Task: estimate the r2SCAN result for fcc titanium.
Answer: elastic stiffness constant C44 65.85 GPa, directionally averaged bare plasma frequency 5.652 eV, direction-averaged ρλ 5.918 10⁻¹⁶ Ω m², ν_VRH 0.341, longitudinal sound speed in the polycrystalline material 6.003 km s⁻¹ and polycrystalline transverse sound velocity 2.951 km s⁻¹
As measured, Ti (P63/mmc) has a plasma energy of 2.52 eV (Drude fit by eye to infrared optical constants), a Poisson's ratio of 0.34 (>99% purity) and a transverse speed of sound of 3.12 km/s (at room temperature). As measured, Ti (hcp, P63/mmc) has a longitudinal speed of sound of 6260 m/s, or 6.26 km/s.

Task: estimate the PET-OMAD-S (machine-learned potential) result for YAu2 (I4/mmm).
Answer: elastic stiffness constant C44 43.44 GPa, ν_VRH 0.320, longitudinal sound speed in the polycrystalline material 3.535 km s⁻¹, polycrystalline transverse sound velocity 1.819 km s⁻¹ and ΘD (elastic) 222.9 K

Q: What does r2SCAN give for the W-Mo-Ag-Al compound WMoAgAl5 (P4/mmm, No. 123)?
A: The elastic stiffness constant C44 is 101.2 GPa, the ν_VRH is 0.238, the longitudinal sound speed in the polycrystalline material is 6.397 km s⁻¹, the polycrystalline transverse sound velocity is 3.750 km s⁻¹ and the ΘD (elastic) is 498.9 K.

Task: estimate the PBEsol result for the Li-Ag-Al compound Li2AgAl (F-43m, No. 216).
Answer: elastic stiffness constant C44 53.09 GPa, ν_VRH 0.268, longitudinal sound speed in the polycrystalline material 4.891 km s⁻¹, polycrystalline transverse sound velocity 2.752 km s⁻¹ and ΘD (elastic) 369.6 K

Q: What does PBEsol give for CsCl-type CdLa (Pm-3m, No. 221)?
A: The elastic stiffness constant C44 is 36.23 GPa and the ν_VRH is 0.337.

Q: What does PET-OMAD-S (machine-learned potential) give for 4H diamond (carbon)?
A: The elastic stiffness constant C44 is 437.9 GPa, the ν_VRH is 0.089, the Vickers hardness predicted by an empirical model is 72.92 GPa, the longitudinal sound speed in the polycrystalline material is 17.38 km s⁻¹, the polycrystalline transverse sound velocity is 11.67 km s⁻¹ and the ΘD (elastic) is 2134 K.
When C (diamond, Fd-3m) is measured, the Poisson's ratio is 0.069 (polycrystal, CVD), the Vickers hardness is 10000 kgf/mm², the longitudinal speed of sound is 18000 m/s, the transverse speed of sound is 12300 m/s and the Debye temperature is 2240 K.

Q: What does SevenNet-0 (machine-learned potential) give for NiAs-type rhodium monotelluride?
A: The elastic stiffness constant C44 is 29.10 GPa, the ν_VRH is 0.409, the longitudinal sound speed in the polycrystalline material is 4.033 km s⁻¹, the polycrystalline transverse sound velocity is 1.583 km s⁻¹ and the ΘD (elastic) is 195.2 K.

Task: estimate the r2SCAN result for TaNbMo2 (Fm-3m) (on the lattice of TaWMo2).
Answer: elastic stiffness constant C44 71.92 GPa, directionally averaged bare plasma frequency 8.364 eV, direction-averaged ρλ 6.585 10⁻¹⁶ Ω m², ν_VRH 0.343, longitudinal sound speed in the polycrystalline material 5.671 km s⁻¹ and polycrystalline transverse sound velocity 2.774 km s⁻¹

Task: estimate the PET-OMAD-S (machine-learned potential) result for TaZr2C2N (P-3m1, No. 164).
Answer: elastic stiffness constant C44 190.7 GPa, ν_VRH 0.244, longitudinal sound speed in the polycrystalline material 6.979 km s⁻¹, polycrystalline transverse sound velocity 4.063 km s⁻¹ and ΘD (elastic) 590.1 K

Q: What does SevenNet-l3i5 (machine-learned potential) give for ZrMoN2 (zirconium molybdenum nitride) (P-6m2, No. 187)?
A: The elastic stiffness constant C44 is 118.5 GPa, the ν_VRH is 0.358, the longitudinal sound speed in the polycrystalline material is 7.362 km s⁻¹, the polycrystalline transverse sound velocity is 3.462 km s⁻¹ and the ΘD (elastic) is 518.8 K.

Q: What does PET-OMAD-S (machine-learned potential) give for AlH3 (R-3c)?
A: The elastic stiffness constant C44 is 17.27 GPa, the ν_VRH is 0.221, the longitudinal sound speed in the polycrystalline material is 6.482 km s⁻¹, the polycrystalline transverse sound velocity is 3.878 km s⁻¹ and the ΘD (elastic) is 637.7 K.

Q: What does PBEsol give for ordered Sn0.5Ge0.5S0.5Se0.5 (R3m, No. 160)?
A: The elastic stiffness constant C44 is 40.27 GPa, the ν_VRH is 0.244, the longitudinal sound speed in the polycrystalline material is 4.030 km s⁻¹, the polycrystalline transverse sound velocity is 2.346 km s⁻¹ and the ΘD (elastic) is 273.4 K.

Task: estimate the PBEsol result for α-germanium monotelluride (R3m, No. 160) (-3% equibiaxial strain in (0001)).
Answer: elastic stiffness constant C44 48.96 GPa, E_strain 15.96 meV per atom, avg. in-plane stress (+ = tension) -3.224 GPa, ν_VRH 0.202, longitudinal sound speed in the polycrystalline material 3.708 km s⁻¹ and polycrystalline transverse sound velocity 2.267 km s⁻¹
Experimentally, unstrained GeTe (R3m) has a Poisson's ratio of 0.27 (resonant ultrasound spectroscopy at room temperature) and a transverse speed of sound of 1.8 km/s (polycrystal, resonant ultrasound spectroscopy). Experimentally, unstrained GeTe (rhombohedral, R3m) has a longitudinal speed of sound of 3.384 km/s (ceramic, 300 K, ultrasonic flaw detector).

Task: estimate the PBEsol result for AuAg2Ga (P-6m2).
Answer: elastic stiffness constant C44 30.15 GPa, directionally averaged bare plasma frequency 7.073 eV, Drude ħω_p (ab-plane component) 7.225 eV, c-axis Drude plasma frequency 6.758 eV, direction-averaged ρλ 11.19 10⁻¹⁶ Ω m² and ρ0λ within the basal plane 10.22 10⁻¹⁶ Ω m²

Q: What does PET-MAD-S 1.6 (machine-learned potential) give for HfNb3N4 (hafnium niobium nitride) (P-6m2, No. 187)?
A: The elastic stiffness constant C44 is 169.5 GPa, the ν_VRH is 0.205, the longitudinal sound speed in the polycrystalline material is 7.075 km s⁻¹, the polycrystalline transverse sound velocity is 4.310 km s⁻¹ and the ΘD (elastic) is 639.7 K.

Q: What does r2SCAN give for copper (Cu) (Fm-3m, No. 225)?
A: The elastic stiffness constant C44 is 91.84 GPa, the directionally averaged bare plasma frequency is 9.262 eV, the direction-averaged ρλ is 6.580 10⁻¹⁶ Ω m², the ν_VRH is 0.342, the longitudinal sound speed in the polycrystalline material is 5.106 km s⁻¹ and the polycrystalline transverse sound velocity is 2.500 km s⁻¹.
In the lab, it shows a C44 of 75 GPa (cubic, single crystal, 298 K), a plasma energy of 9 eV (approximate, Drude plasma energy), a Poisson's ratio of 0.35 (annealed), a longitudinal speed of sound of 4760 m/s (fcc) and a transverse speed of sound of 2.27 km/s (298 K).

Task: estimate the PET-OMat-S (machine-learned potential) result for HfW3Al2C2 (hafnium tungsten aluminum carbide) (P3m1, No. 156).
Answer: elastic stiffness constant C44 122.2 GPa, ν_VRH 0.275, longitudinal sound speed in the polycrystalline material 5.201 km s⁻¹, polycrystalline transverse sound velocity 2.897 km s⁻¹ and ΘD (elastic) 397.2 K

Task: estimate the PET-OMat-S+D3(BJ) (machine-learned potential) result for ZnAgPS4 (I-4, No. 82).
Answer: elastic stiffness constant C44 19.64 GPa, ν_VRH 0.341, longitudinal sound speed in the polycrystalline material 3.973 km s⁻¹, polycrystalline transverse sound velocity 1.952 km s⁻¹ and ΘD (elastic) 234.9 K

Q: What does rev-vdW-DF2 give for ordered GeS0.5Te0.5 (R3m, No. 160) (+1.5% equibiaxial strain in (0001))?
A: The elastic stiffness constant C44 is -80.29 GPa, the E_strain is 3.232 meV per atom and the avg. in-plane stress (+ = tension) is 1.423 GPa.

Q: What does PBEsol give for face-centered cubic iridium?
A: The elastic stiffness constant C44 is 285.8 GPa, the directionally averaged bare plasma frequency is 10.74 eV, the direction-averaged ρλ is 3.680 10⁻¹⁶ Ω m², the ν_VRH is 0.238, the longitudinal sound speed in the polycrystalline material is 5.609 km s⁻¹ and the polycrystalline transverse sound velocity is 3.290 km s⁻¹.
Experimentally, it has a C44 of 256 GPa (single crystal, 300 K), a Poisson's ratio of 0.26, a longitudinal speed of sound of 5.38 km/s (298 K) and a transverse speed of sound of 3.05 km/s (fcc). Experimentally, Ir (Fm-3m) has a product of resistivity and mean free path of 3.8 10⁻¹⁶ Ω m² (film, 295 K, by Fuchs' model, Fuchs-Sondheimer fit of resistivity against thickness).

Q: What does PBEsol give for PdS (P42/mmc)?
A: The elastic stiffness constant C44 is 12.71 GPa, the ν_VRH is 0.417, the longitudinal sound speed in the polycrystalline material is 4.770 km s⁻¹, the polycrystalline transverse sound velocity is 1.796 km s⁻¹ and the ΘD (elastic) is 229.9 K.

Q: What does PBEsol give for TaWMo2 (Fm-3m)?
A: The elastic stiffness constant C44 is 105.5 GPa, the directionally averaged bare plasma frequency is 7.613 eV, the direction-averaged ρλ is 7.322 10⁻¹⁶ Ω m², the ν_VRH is 0.304, the longitudinal sound speed in the polycrystalline material is 5.505 km s⁻¹ and the polycrystalline transverse sound velocity is 2.920 km s⁻¹.

Task: estimate the Stillinger-Weber (force field) result for ordered Hg0.5Zn0.5S0.5Se0.5 (R3m, No. 160).
Answer: elastic stiffness constant C44 25.20 GPa, ν_VRH 0.334, longitudinal sound speed in the polycrystalline material 3.942 km s⁻¹, polycrystalline transverse sound velocity 1.966 km s⁻¹ and ΘD (elastic) 228.4 K

Q: What does MACE-MPA-0 (machine-learned potential) give for ordered GaP0.5As0.5 (R-3m, No. 166)?
A: The elastic stiffness constant C44 is 51.85 GPa, the ν_VRH is 0.286, the longitudinal sound speed in the polycrystalline material is 4.904 km s⁻¹, the polycrystalline transverse sound velocity is 2.684 km s⁻¹ and the ΘD (elastic) is 341.2 K.

Task: estimate the PET-OMAD-S (machine-learned potential) result for AlBP2 (P-4m2).
Answer: elastic stiffness constant C44 76.14 GPa, ν_VRH 0.269, Vickers hardness predicted by an empirical model 9.161 GPa, longitudinal sound speed in the polycrystalline material 8.525 km s⁻¹, polycrystalline transverse sound velocity 4.792 km s⁻¹ and ΘD (elastic) 634.4 K

Q: What does PBEsol give for the Ca-Cd compound CaCd (Pm-3m, No. 221) (at the lattice parameters of SrCd)?
A: The elastic stiffness constant C44 is 18.88 GPa, the directionally averaged bare plasma frequency is 5.815 eV, the direction-averaged ρλ is 11.63 10⁻¹⁶ Ω m², the ν_VRH is 0.156, the longitudinal sound speed in the polycrystalline material is 2.985 km s⁻¹ and the polycrystalline transverse sound velocity is 1.905 km s⁻¹.

Q: What does PET-OMAD-S (machine-learned potential) give for beryllium (Be) (P6_3/mmc, No. 194) (at a pressure of 1.5 GPa)?
A: The elastic stiffness constant C44 is 152.8 GPa, the ν_VRH is 0.100, the longitudinal sound speed in the polycrystalline material is 12.67 km s⁻¹, the polycrystalline transverse sound velocity is 8.448 km s⁻¹ and the ΘD (elastic) is 1391 K.
In experiments on Be (P63/mmc) at ambient pressure, the Poisson's ratio is 0.08, the longitudinal speed of sound is 12.89 km/s (isotropic) and the transverse speed of sound is 8880 m/s (293 K). In experiments on Be (hcp, P63/mmc) at ambient pressure, the C44 is 163 GPa (298 K) and the Debye temperature is 1440 K.

Q: What does PET-MAD-S 1.6 (machine-learned potential) give for TaRuGe (tantalum ruthenium germanide) (P4/nmm, No. 129)?
A: The elastic stiffness constant C44 is 91.12 GPa, the ν_VRH is 0.273, the longitudinal sound speed in the polycrystalline material is 5.003 km s⁻¹, the polycrystalline transverse sound velocity is 2.797 km s⁻¹ and the ΘD (elastic) is 367.7 K.

Q: What does PET-MAD-S 1.6 (machine-learned potential) give for TiMoGe2 (titanium molybdenum germanide) (P4mm, No. 99)?
A: The elastic stiffness constant C44 is 61.27 GPa, the ν_VRH is 0.251, the longitudinal sound speed in the polycrystalline material is 5.791 km s⁻¹, the polycrystalline transverse sound velocity is 3.340 km s⁻¹ and the ΘD (elastic) is 442.4 K.

Task: estimate the PET-OMat-S (machine-learned potential) result for ordered Sc0.5In0.5N (I-42d, No. 122).
Answer: elastic stiffness constant C44 65.27 GPa, ν_VRH 0.339, longitudinal sound speed in the polycrystalline material 6.056 km s⁻¹, polycrystalline transverse sound velocity 2.992 km s⁻¹ and ΘD (elastic) 402.2 K

Task: estimate the PBEsol result for CaCAs2 (R-3m).
Answer: elastic stiffness constant C44 -1.70 GPa

Q: What does PBEsol give for PbAg2S2 (P-3m1)?
A: The elastic stiffness constant C44 is 26.14 GPa, the ν_VRH is 0.361, the longitudinal sound speed in the polycrystalline material is 3.627 km s⁻¹, the polycrystalline transverse sound velocity is 1.692 km s⁻¹ and the ΘD (elastic) is 204.6 K.